Computed values

Fe [Fm-3m] by rev-vdW-DF2 (remark: doubtful) => volume 10.1 Å³ per atom [lab value: volume = 11.58 Å³/atom (diffraction)]
Al4PAs2Sb [Pm], biaxially strained by -2.25% in the (010) plane by PET-OMAD-S (machine-learned potential) => volume 23.0 Å³ per atom
Hf3ZrO8 [P-42m] by DFT (LDA) => volume 10.6 Å³ per atom
tetragonal Cu2CdGeSe4, biaxially strained by -3.6% in the (001) plane by DFT (LDA) => volume 21.6 Å³ per atom
TaBi2SbO10 [P4mm], P = 3 GPa by DFT-PBEsol => volume 19.8 Å³ per atom
TlGaPAs [Pmm2] by MACE-MPA-0 (machine-learned potential) => volume 25.7 Å³ per atom
ZrW2NbC4 [Pmm2], P = 5 GPa by DFT-PBEsol => volume 11.0 Å³ per atom
rocksalt ScN, biaxially strained by +1.5% in the (001) plane by TPSS => volume 11.7 Å³ per atom [lab value: unstrained ScN (Fm-3m): volume = 11.46 Å³/atom (diffraction)]
VAlO3 [R3c], NSP calculation by PBE+U => volume 9.5 Å³ per atom
MoCrGe2S2 [P2/m], biaxially strained by +3% in the (001) plane by DFT-PBEsol => volume 17.5 Å³ per atom
MgCdZn2S4 [Amm2] by DFT-PBEsol => volume 21.4 Å³ per atom
In5AlP6 [Cm], [001] axis strained uniaxially by -3% by DFT-PBEsol => volume 24.1 Å³ per atom
In2Ca2AsSb [P4mm] by rVV10 => volume 30.3 Å³ per atom
LiAgSnNi3O8 [R3m] by PET-OMat-S (machine-learned potential) => volume 11.4 Å³ per atom
In3GaP4 [P-43m] by PET-OMAD-S (machine-learned potential) => volume 24.0 Å³ per atom
YNb3C3 [P-6m2], biaxially strained by -1.5% in the (0001) plane by PET-OMAD-S (machine-learned potential) (remark: doubtful: it relaxed to a cell whose proportions differ from the given one's by over 8%) => volume 15.7 Å³ per atom